Simulation summary

We ran vdW-DF on FeMnSSe (space group R3m) ((10-10) plane strained biaxially by -1.2%) and found that its net moment is 1.25 μB/atom.

We ran TPSS on ordered InP0.25As0.75 (space group Pm) and found that its energy of formation is -0.20 eV/atom.

We ran PET-OMat-S (machine-learned potential) on ordered Sc0.6Al0.4N (space group R-3m) ((0001) plane strained biaxially by -3%) and found that its energy relative to the unstrained cell is 31.62 meV/atom and its mean in-plane stress, positive in tension is -17.36 GPa.

We ran rVV10 on PbSiCSn (space group R3m) (+0.75% shear strain between [1-100] and [0001]) and found that its density of states within about 0.2 eV of the Fermi level is 0.388 states/eV per atom, its mean Fermi velocity is 7.664 10⁵ m/s, its energy relative to the unstrained cell is -0.005 meV/atom and its shear stress is -0.015 GPa.

We ran DFT-r2SCAN on PdAu3In (space group P3m1) and found that its volume is 19.8 Å³/atom.

We ran PBE+D3(BJ) on Ti2VSnSe8 (space group P-3m1) ((0001) plane strained biaxially by -2.4%) and found that its net moment is 0.08 μB/atom.

When ordered InSe0.5S0.5 (space group P-3m1) ((0001) plane strained biaxially by +0.5%) is calculated with PBE+D3(BJ), the hole mass (harmonic mean over directions) is 0.169 m_e, the energy relative to the unstrained cell is 0.178 meV/atom and the mean in-plane stress, positive in tension is 0.405 GPa.

We ran DFT-HSE06 on ordered Sc2CTe0.5Se0.5 (space group R3m) and found that its calculated band gap is 0.98 eV.

Experiment gives VN (Fm-3m) at ambient pressure a volume of 8.79 Å³/atom (diffraction). We ran DFT-PBEsol on vanadium nitride (VN) (space group Fm-3m) (pressurized to 9 GPa) and found that its volume is 8.2 Å³/atom.

When CdZnSSe (space group Pmm2) (+1.6% uniaxial strain along [001]) is calculated with DFT-PBE (remark: doubtful), the static permittivity is 11.0.

We ran TPSS on a two-dimensional (2D) nanosheet of Sb6STe8 and found that its calculated band gap is 0.61 eV.

We ran DFT-r2SCAN on Hf3Si3N8 (space group P-6) and found that its mean electron mass is 0.44 m_e.

We ran DFT-PBE on m-Ni4B3 ((100) plane strained biaxially by -1%) and found that its density of states within about 0.4 eV of the Fermi level is 0.449 states/eV per atom, its energy relative to the unstrained cell is 1.906 meV/atom and its mean in-plane stress, positive in tension is -3.540 GPa.

We ran HSE06@PBE on α-Ga4GeO8 and found that its calculated band gap is 3.70 eV.

When a two-dimensional (2D) nanosheet of ordered Sn0.5Ge0.5Sb2Te4 (strained +1% along both in-plane axes) is calculated with DFT-PBEsol, the mean distance to the nearest neighbour is 2.986 Å, the height between the outermost atoms is 10.79 Å, the shortest distance from Ge to its first shell of neighbours is 2.987 Å and the longest distance from Ge to its first shell of neighbours is 2.993 Å.

When Ru2FeSn (space group Fm-3m) is calculated with rev-vdW-DF2, the elastic Debye temperature is 398.1 K.

We ran PBE+D3(BJ) on HfSSe (space group Pm) (-1.5% biaxial strain in the (001) plane) and found that its volume is 22.4 Å³/atom.

When ordered W0.5Mo0.5S0.75Se1.25 (space group P3m1) is calculated with DFT (LDA), the calculated smallest direct gap is 0.978 eV.

When BaAl2HfO6 (space group P4/mmm) is calculated with DFT-PBEsol, the calculated smallest direct gap is 2.479 eV.

We ran DFT-PBEsol on a sheet of InS and found that its calculated smallest direct gap is 2.005 eV.

When Y2Sc2GaN5 (space group R3m) is calculated with DFT-PBEsol, the mean electron mass is 0.27 m_e.

When PdNi2 (space group Immm) is calculated with DFT-PBE, the density of states within about 0.2 eV of the Fermi level is 1.685 states/eV per atom, the mean Fermi velocity is 2.352 10⁵ m/s, the spin polarisation near the Fermi level is -82.39 % and the largest spin moment on one atom is 0.806 μB.

Experiment gives unstrained ZnS (zinc-blende, F-43m) a band gap of 3.67 eV (298 K, direct, optical absorption). We ran GLLB-SC on zinc-blende ZnS (space group F-43m) (+2.4% biaxial strain in the (001) plane, other dimensions held) and found that its calculated band gap is 3.40 eV.

We ran DFT-PBEsol on KGaSe2 (space group I-42d) (+2.4% biaxial strain in (001), no Poisson relaxation) and found that its energy relative to the unstrained cell is 7.359 meV/atom and its mean in-plane stress, positive in tension is 1.796 GPa.